Calculated properties

According to r2SCAN, a magnesium metagermanate ilmenite(0001) slab (4.6-Å-thick slab) has a theoretical energy gap of 4.0 eV. When bulk MgGeO3 (Pbca) is measured, the optical gap is 5.68 eV (polycrystal, 295 K, diffuse reflectance).

According to r2SCAN, ordered TaGa0.5Al0.5 [No. 47] (remark: doubtful: it includes the strain energy of another functional's geometry) has an E_f of -0.2 eV per atom.

At the LDA level, a RuRh(100) slab [No. 5] (12.6-Å-thick slab) shows an electronic density of states near the Fermi level (within about 0.2 eV) of 1.147 states/eV per atom.

According to r2SCAN+D3(BJ), a nanosheet of WSTe [No. 160] (number of layers: 2) (remark: doubtful: the gap is so narrow that the bands may be crossed or inverted) has a theoretical energy gap of 0.0 eV.